At the DFT-r2SCAN level, rutile vanadium(IV) oxide shows a density of states within about 0.2 eV of the Fermi level of 0.457 states/eV per atom, a spin polarisation near the Fermi level of 100 % and a largest spin moment on one atom of 1.118 μB. At the DFT-PBEsol level, gallium aluminum sulfide (GaAlS₃) (R-3, rhombohedral) shows an energy of formation of -0.8 eV/atom. At the DFT-PBEsol level, a sheet of TaPbSe2S2 shows a mean distance to the nearest neighbour of 2.528 Å, a height between the outermost atoms of 3.082 Å, a lattice constant a of 3.562 Å, a lattice constant b of 6.973 Å and a mean distance from the Pb site to its 6 nearest neighbours of 2.863 Å. At the DFT (LDA) level, Br1 Cu2 H3 O3 (R-3m, rhombohedral) (remark: doubtful: it includes the strain energy of another functional's geometry) shows an energy of formation of -0.9 eV/atom. Experiment gives CuBr2(Cu(OH)2)3 (phase not stated) a formation enthalpy of -378.1 kcal/mol (single crystal, 298 K). According to DFT-r2SCAN, TiS (P-6m2) (remark: doubtful: it includes the strain energy of another functional's geometry) has an energy of formation of -1.6 eV/atom. In the lab, TiS (P63/mmc) shows a formation enthalpy of -282.1 kJ/mol (298.15 K). At the DFT-PBEsol level, BaPb (Cmcm) (+1.6% biaxial strain in the (001) plane) shows a volume of 41 Å³/atom. At the r2SCAN+rVV10 level, vanadium chromium aluminum oxide (VCr₂AlO₆) (R3, rhombohedral) (+2% (0001) biaxial strain) (remark: not the ground state) shows a largest spin moment on one atom of 2.503 μB. According to PW91, HfTiGeSi3 (C2) has a density of states within about 0.2 eV of the Fermi level of 0.352 states/eV per atom. According to MACE-MPA-0 (machine-learned potential), the Co-Ru-Cu compound CoRuCu (I4mm, tetragonal) (remark: without LO-TO splitting) has a top optical phonon of 204 cm-1. According to DFT-PBE, gold copper oxide (AuCu₇O₄) (P2/m, monoclinic) has an energy of formation of -0.3 eV/atom. According to PW91, rock-salt ScN (Fm-3m) has a density of states within about 0.2 eV of the Fermi level of 0.021 states/eV per atom. According to r2SCAN+D3(BJ), vacancy-ordered double perovskite rubidium hexabromostannate(IV) has a theoretical smallest direct gap of 1.678 eV. According to rev-vdW-DF2, MoSeTe (P-3m1) has a lattice constant a of 3.418 Å, a lattice constant c of 13.56 Å, a density of 7.322 g/cm³, a mean distance to the nearest neighbour of 2.611 Å, a shortest distance from Se to its first shell of neighbours of 2.556 Å and a longest distance from Se to its first shell of neighbours of 2.556 Å. According to DFT-PBEsol, gold copper iodide (AuCu₅I₆) (P3m1, trigonal) (under biaxial strain of +2% in the (11-20) plane, other dimensions fixed) has a mean in-plane stress, positive in tension of 1.954 GPa. At the DFT (LDA) level, CdS (cadmium monosulfide) (P6₃/mmc, hexagonal) shows a theoretical smallest direct gap of 0.179 eV. As measured, CdS (P63mc) has a band gap of 2.42 eV. At the DFT-PBEsol level, Al4PAs3 (Pmm2) (+3% biaxial strain in the (001) plane, other dimensions held) shows a lowest optical phonon at the zone centre (negative if imaginary) of 89.73 cm⁻¹. According to DFT-PBEsol, gallium aluminum nitride (GaAl₂N₃) (P3m1, trigonal) has an energy of formation of -1.2 eV/atom. At the DFT-PBE level, chromium titanium tantalum carbide (CrTi₂TaC₄) (Cmmm, orthorhombic) (+2% strain applied along the [001] axis) shows a lattice constant a of 6.050 Å, a lattice constant b of 8.607 Å, a lattice constant c of 3.134 Å, a density of 7.665 g/cm³, a mean distance to the nearest neighbour of 2.142 Å and a shortest distance from Cr to its first shell of neighbours of 2.119 Å. At the rVV10 level, Se1 Te3 W2 (P3m1, trigonal) (+2.4% (0001) biaxial strain) shows a volume of 26 Å³/atom. According to WC, NaBiO2 (R-3m) has a hole mass (harmonic mean over directions) of 2.422 m_e. At the mBJ level, low clinoenstatite magnesium metasilicate shows a theoretical smallest direct gap of 7.043 eV. In experiments on MgSiO3 (enstatite, Pbca), the band gap is 8.8 eV (300 K, normal-incidence specular reflectance). According to GLLB-SC, a freestanding sheet of indium gallium aluminum selenide (In₂GaAlSe₆) has a mean electron mass of 0.35 m_e. At the HSE06@PBE level, Cd6 Se1 Te5 (P31m, trigonal) shows a theoretical band gap of 1.2 eV. According to DFT-PBEsol, Cd2 S3 Se3 Sn4 (P2/m, monoclinic) (+2% (100) biaxial strain) has a lattice constant a of 6.936 Å, a lattice constant b of 4.172 Å, a lattice constant c of 10.06 Å, a density of 5.888 g/cm³, a mean distance to the nearest neighbour of 2.831 Å and a shortest distance from Se to its first shell of neighbours of 2.707 Å.